Computed values

With PBEsol+D3(BJ), we obtain for orthorhombic Tilden's reagent (space group Pnma) (remark: doubtful: it includes the strain energy of another functional's geometry) a ΔE_f of -0.1 eV/atom. Calculations on beta-silver aluminium oxide (ε = +1.5% along [010], all other strain components zero) with HSE06 yield a calculated bandgap of 2.4 eV. Measurements on unstrained AgAlO2 (Pna21) find a band gap of 2.95 eV (powder). With SevenNet-l3i5 (machine-learned potential), we obtain for trigonal Eu2SiN2O2 (space group P-3m1) a V/N of 17 A^3/atom. With non-SCC DFTB (tight binding), we obtain for keatite (SiO2) (space group P43212) (-3% uniaxial strain along [110]) a V/N of 14 A^3/atom. Experiment gives unstrained SiO2 (P41212) a volume of 13.34 Å³/atom (diffraction). With HSE06, we obtain for orthorhombic Ga2AlAs3 (space group Cmc21) (-0.5% [100] uniaxial strain) a calculated bandgap of 1.8 eV. Calculations on tetragonal Co5AlSi4 (space group P4/mmm) with r²SCAN (remark: doubtful) yield a spin polarization P close to the Fermi level of 43.27 %. With r2SCAN+rVV10, we obtain for orthorhombic Nb3Ru (space group Cmcm) a near-Fermi-level density of states (DOS, window half-width ≈ 0.2 eV) of 0.570 states/eV per atom. With BEEF-vdW, we obtain for monoclinic Ta2OsIr2NiZn2 (space group C2) a calculated bandgap of 0.0 eV.